Calculated properties

DFT (PBE) run on Lu₃Zr (I4/mmm, No. 139), (101) surface plane finished: surface formation energy = 1.24 J/m2
Band-to-band tunnelling model with HSE06 gap and PBE momentum matrix elements run on 5 µm of 2H-AlGaN2, doped to 1.2e16 cm⁻³ finished: base-10 logarithm of the tunnel current density at breakdown = -15.5 A/cm²
vdW-DF-cx run on CaGeCl4 (P2/c) finished: theoretical density = 2.68 g/cc, E_compound − E_competing phases = 25 meV per atom
r2SCAN meta-GGA run on Ag2PbO2 (C2/c) finished: net magnetization = 0.00 Bohr magnetons per atom
HSE06+D3 run on ordered CuAlSe₀.₅S₁.₅ (Cmm2, No. 35) finished: net magnetization = 0.00 Bohr magnetons per atom
DFT (PBE) run on Ru₄SiAs (P2₁/m, No. 11) finished: formation energy = -0.22 eV/atom
DFT (PBE) run on CsIr₂PS (I4mm, No. 107) finished: net magnetization = 0.00 Bohr magnetons per atom
vdW-DF3-opt2 run on TbGaI (P3̄m1, No. 164) (remark: 4f moments left out) finished: net magnetization = 0.00 Bohr magnetons per atom
HSE06 hybrid DFT run on wurtzite MgTe (P63mc) finished: theoretical lowest direct bandgap = 3.37 eV; vs expt.: band gap = 3.49 eV (β, wurtzite, direct)
LDA against the same mixture run on Ni₂Sb (Pnma, No. 62), compare: mixture finished: ΔE_LDA vs. competing-phase mixture = 108 meV per atom
the study of a defect (r2SCAN, against HSE06's band edges, with one trapped carrier's self-interaction removed) run on RbBaH₃ (P4/nmm, No. 129), hydrogen vacancy finished: ΔH_f of the defect at E_F = E_VBM + E_g/2 in its most favorable growth limit = -0.34 eV
r2SCAN meta-GGA run on CaCeBi₂O₆ (P2/m, No. 10) finished: theoretical lowest direct bandgap = 2.09 eV
r2SCAN meta-GGA run on Zn₄P₆ON₁₂ (I4̄3m, No. 217) finished: net magnetization = 0.00 Bohr magnetons per atom
r2SCAN+rVV10 run on Rb2P2S6 (Immm) finished: formation energy = -0.82 eV/atom
r2SCAN meta-GGA run on UMgAl₃ (Cmmm, No. 65) finished: formation energy = -0.14 eV/atom
r2SCAN meta-GGA run on Pb₅Zn₂F₁₄ (P1̄, No. 2) finished: net magnetization = 0.00 Bohr magnetons per atom
r2SCAN meta-GGA run on ordered W₀.₅Mo₀.₅C (P6̄m2, No. 187) finished: theoretical density = 12.15 g/cc, E_compound − E_competing phases = 2 meV per atom, cohesive energy = 7.37 eV/atom, DOS at the Fermi level = 0.17 per eV per atom
Our DFT code (r2SCAN) run on AlGaAsSb on GaIn3As4 at −1% strain, cation first (remark: positive if it keeps its carrier in the second material) finished: valence-band discontinuity ΔE_V = -0.171 eV, conduction band discontinuity = 0.544 eV
r2SCAN+rVV10 run on Li3TaO4 (C2/m) finished: theoretical band gap = 4.13 eV; vs expt.: Li3TaO4 (alloy, Fm-3m): band gap = 4.65 eV
r2SCAN+rVV10 run on Zr₃Tl₂P₂ (P3̄m1, No. 164) finished: formation energy = -0.78 eV/atom
VASP (PBEsol with hybrid band edges) run on crystal of WSe₂ with niobium doping of 10^19.6 per cm³, thermally annealed at 425 °C following 900 °C growth at anion share 0.3 under hydrogen at 10^−3.5 bar finished: log10 of the hole concentration in cm⁻³ = 18.76, log10 of the solubility limit in cm⁻³ = 20.69, chemical potential excess over saturation = -0.624 eV
VASP (PBEsol with hybrid band edges) run on 675 °C-annealed MoS₂ with a WS₂ content of 5% and tantalum doping of 10^20.6 cm⁻³ (growth conditions: 800 °C, anion share 0.85, 10^−4 bar hydrogen) (remark: hydrogen from H2 or its compound with the anion, whichever gives it the lower chemical potential; an upper limit) finished: log₁₀ of the concentration of compensating charges in cm⁻³ = 12
r2SCAN meta-GGA run on CaIn₂O₂Cl₄ (C2/m, No. 12) finished: DOS effective mass of electrons m_de = 0.46 m_0, smallest principal value of the conduction-band effective mass tensor = 0.38 m_0, electron effective mass in the heaviest direction = 0.57 m_0, interband spacing to the next-higher band at the electron band edge = 1.88 eV, hole density-of-states effective mass = 26.48 m_0, smallest principal effective mass of holes = 8.59 m_0
r2SCAN meta-GGA run on InOCl (P4/nmm, No. 129), (001) surface plane finished: ionization energy (IE) calculated with a semilocal XC functional = 8.47 eV, electron affinity E_ea calculated with a semilocal XC functional = 6.40 eV